{"compound": "BaNb2O6", "space_group": "P63/m, hexagonal", "method": "DFT-r2SCAN", "net spin moment [Bohr magnetons per atom]": 0.00}
{"compound": "FeRhSb4", "space_group": "P2/m, monoclinic", "method": "DFT-r2SCAN", "mean atomic volume [Å³ per atom]": 22.0}
{"compound": "Mg7Fe4O8(OH)10", "space_group": "P-3m1, trigonal", "method": "r²SCAN+rVV10", "mean atomic volume [Å³ per atom]": 9.0}
{"compound": "NbVO4", "space_group": "P212121, orthorhombic", "method": "HSE06+D3", "formation enthalpy [eV/atom]": -2.69}
{"compound": "TiNb3", "space_group": "Fm-3m, cubic", "method": "DFT-r2SCAN", "formation enthalpy [eV/atom]": 0.04}
{"compound": "NiCuAl3", "space_group": "P3m1", "method": "DFT-r2SCAN", "net spin moment [Bohr magnetons per atom]": 0.00}
{"compound": "HoPd4Au2Pb", "space_group": "I4/mmm, tetragonal", "method": "vdW-DF3-opt2", "mean atomic volume [Å³ per atom]": 17.6}
{"compound": "Ba2Si5Se12", "space_group": "P1, triclinic", "method": "r²SCAN+rVV10", "mean atomic volume [Å³ per atom]": 26.4}
{"compound": "Tl3VO4", "space_group": "Pmn21, orthorhombic", "method": "DFT-HSE06", "calculated energy band gap [eV]": 3.21}
{"compound": "Ba2SrBi2", "space_group": "P-3m1, trigonal", "method": "r²SCAN+rVV10", "mean atomic volume [Å³ per atom]": 44.2}
{"compound": "Sr2Pt2In", "space_group": "Immm", "system": "element: H", "method": "DFT-r2SCAN", "avg. E_bind of interstitial H [eV/atom]": 0.48, "ΔV/V_0 on H insertion [%]": 14.7, "decomposition energy after filling with hydrogen (negative if stable) [meV per atom]": 23, "hydrogen-induced volume expansion per H atom [Å^3]": 4.6, "average binding energy of inserted H [eV]": 0.48}
{"compound": "GdFeO3 perovskite", "method": "DFT-r2SCAN", "mean atomic volume [Å³ per atom]": 11.5, "measured": "volume 11.50 Å³/atom (diffraction)"}
{"compound": "KTl2Ag3S3", "space_group": "P21/m, monoclinic", "method": "r²SCAN+rVV10", "net spin moment [Bohr magnetons per atom]": 0.00}
{"compound": "Hg3CdSb4", "space_group": "P21, monoclinic", "system": "spin polarization neglected", "method": "DFT-r2SCAN", "ρ [g cm⁻³]": 8.32, "E_coh per atom [eV/atom]": 1.58, "DOS at E_F [per eV per atom]": 0.01}
{"compound": "KCoO2", "space_group": "P4/nmm, tetragonal", "method": "r²SCAN+U", "shear modulus of elasticity [GPa]": 20, "modulus of elasticity [GPa]": 56}
{"compound": "Cs2SrHgF6", "space_group": "Fm-3m, cubic", "method": "DFT-r2SCAN", "ρ [g cm⁻³]": 5.43, "decomposition energy (negative if stable) [meV per atom]": 25, "E_coh per atom [eV/atom]": 3.82}
{"compound": "Tb2HfB6", "space_group": "P6/mmm, hexagonal", "method": "DFT-PBE", "shear modulus of elasticity [GPa]": 176.1, "modulus of elasticity [GPa]": 403}
{"compound": "HfMn", "space_group": "Pm-3m, cubic", "method": "DFT-r2SCAN", "ρ [g cm⁻³]": 10.86, "decomposition energy (negative if stable) [meV per atom]": 142, "E_coh per atom [eV/atom]": 4.80, "DOS at E_F [per eV per atom]": 1.65}
{"compound": "Bi2TeO6", "space_group": "Cmce", "method": "DFT-PBE", "ρ [g cm⁻³]": 8.45, "E_coh per atom [eV/atom]": 4.02}
{"compound": "K2CS3", "space_group": "C2/c, monoclinic", "method": "DFT-r2SCAN", "net spin moment [Bohr magnetons per atom]": 0.00}
{"compound": "Ti4FeSi3", "space_group": "I4/mcm, tetragonal", "method": "DFT-r2SCAN", "formation enthalpy [eV/atom]": -0.73}
{"compound": "FrCaI3", "space_group": "P63/mmc", "method": "r²SCAN+rVV10", "formation enthalpy [eV/atom]": -1.82}
{"compound": "LiVF3", "space_group": "Fddd, orthorhombic", "method": "r²SCAN+rVV10", "ρ [g cm⁻³]": 3.58, "decomposition energy (negative if stable) [meV per atom]": 49, "E_coh per atom [eV/atom]": 4.91}
{"compound": "KCo2S2", "space_group": "I4/mmm, tetragonal", "method": "DFT-PBE", "formation enthalpy [eV/atom]": -0.63}
{"compound": "Li2FeBO4", "space_group": "Pc, monoclinic", "method": "r²SCAN+U", "formation enthalpy [eV/atom]": -2.25}
{"compound": "CeCo3Si2", "space_group": "P6/mmm, hexagonal", "method": "DFT-PBE", "formation enthalpy [eV/atom]": -0.64}
{"compound": "FeOs", "space_group": "Pm-3m, cubic", "method": "DFT-r2SCAN", "ρ [g cm⁻³]": 15.78, "decomposition energy (negative if stable) [meV per atom]": 135, "E_coh per atom [eV/atom]": 6.26, "DOS at E_F [per eV per atom]": 0.76}
{"compound": "Cu2CdI4", "space_group": "I-42m, tetragonal", "method": "DFT-HSE06", "calculated energy band gap [eV]": 2.65}
{"compound": "Lu2Mn3RuSi4", "space_group": "C2/m", "method": "DFT-r2SCAN", "net spin moment [Bohr magnetons per atom]": 0.03}
{"compound": "K2Pd3Te4", "space_group": "Fmmm, orthorhombic", "method": "DFT-r2SCAN", "formation enthalpy [eV/atom]": -0.71}
{"compound": "RuBeP", "space_group": "F-43m, cubic", "method": "DFT-r2SCAN", "mean atomic volume [Å³ per atom]": 13.1}
{"compound": "ThTaN3", "space_group": "Pnma, orthorhombic", "method": "DFT-r2SCAN", "formation enthalpy [eV/atom]": -1.71}